Simulation summary

1. orthorhombic Tl2TiO3 [Cmcm, orthorhombic]: r²SCAN atomic volume 20 Å³ per atom
2. ZrSiSb [Pnma]: r²SCAN atomic volume 21 Å³ per atom
3. LiTiTe2 [P-3m1]: r²SCAN+rVV10 atomic volume 24 Å³ per atom
4. monoclinic NbO2I [P2_1/m, monoclinic]: r²SCAN+rVV10 atomic volume 19 Å³ per atom
5. tetragonal RaBeBr4 [I4_1/a, tetragonal]: r²SCAN+rVV10 atomic volume 31 Å³ per atom
6. kalsilite (KAlSiO4) [P63]: HSE atomic volume 15 Å³ per atom [lab value: volume = 14.35 Å³/atom (diffraction)]
7. Cu2Si3P5 [Imm2]: r²SCAN atomic volume 18 Å³ per atom
8. hexagonal Ni2ZrGe [P6_3/mmc, hexagonal]: r²SCAN atomic volume 14 Å³ per atom
9. Ruddlesden-Popper Ba2ZrO4: HSE06+D3 atomic volume 16 Å³ per atom [lab value: volume = 17.16 Å³/atom (diffraction)]
10. Cu2MgGeTe4 [Pmn21]: r²SCAN+rVV10 atomic volume 28 Å³ per atom
11. tetragonal TaMoTe [P4/nmm, tetragonal]: vdW-DF3-opt2 atomic volume 21 Å³ per atom
12. monoclinic MoO3·H2O [P2_1, monoclinic], no spin: r²SCAN+rVV10 atomic volume 11 Å³ per atom